Q: What does evGW0 give for BaSeO4 in Pnma?
A: The theoretical electronic band gap is 7.92 eV.

In experiments on Bi2Te3 (R-3m), the band gap is 0.14 eV (rhombohedral, ceramic, 300 K, FTIR optical absorption).
Task: estimate the HSE06 with spin-orbit coupling result for tellurobismuthite (Bi₂Te₃).
Answer: theoretical electronic band gap 0.09 eV

Q: What does r²SCAN give for Hf15ZrC8N8 in P1?
A: The theoretical electronic band gap is 0.00 eV.

Task: estimate the HSE result for KPt₂Se₃ in R3̄m.
Answer: theoretical electronic band gap 1.56 eV

Measurements on AgCd2GaS4 (Pmn21) find an optical gap of 2.15 eV (orthorhombic, 300 K).
Task: estimate the HSE result for wurtz-stannite AgCd₂GaS₄.
Answer: theoretical electronic band gap 2.22 eV

Q: What does HSEsol give for Bi₇Cu₁₆TaO₃₂ in C2?
A: The theoretical electronic band gap is 1.36 eV.

Q: What does HSE give for Ca₅Ni₁₇Ge₈ in Amm2?
A: The theoretical electronic band gap is 0.00 eV.

In experiments on PdSe2 (Pbca), the band gap is 0.5 eV (layered pentagonal, optical transmission and reflection).
Q: What does GW (G0W0 from HSE06) give for orthorhombic PdSe2 in Pbca (start: HSE06)?
A: The theoretical electronic band gap is 0.72 eV.

Q: What does DD-r²SCANH with spin-orbit coupling give for elpasolite-type (NH₄)₂NaGaF₆?
A: The theoretical electronic band gap is 12.34 eV.

Task: estimate the HSE result for In₂GeS in I4̄2d.
Answer: theoretical electronic band gap 0.62 eV

In experiments on Yb2MgS4 (Fd-3m), the band gap is 2.5 eV (cubic).
Task: estimate the r²SCAN+rVV10 result for Yb₂MgS₄ thiospinel.
Answer: theoretical electronic band gap 0.11 eV

Task: estimate the HSE result for Hg₃Te₂S in Imm2.
Answer: theoretical electronic band gap 0.00 eV

Task: estimate the r²SCAN+rVV10 result for In₂Te₅(II).
Answer: theoretical electronic band gap 1.01 eV

Task: estimate the G0W0 with spin-orbit coupling result for Mg₂GaAsN₄ in Pmn2₁.
Answer: theoretical electronic band gap 3.98 eV

Q: What does HSE give for Sr₄TiN₄ in P1̄?
A: The theoretical electronic band gap is 1.94 eV.

Task: estimate the HSE result for TlLaMo2O8 in I-4.
Answer: theoretical electronic band gap 3.34 eV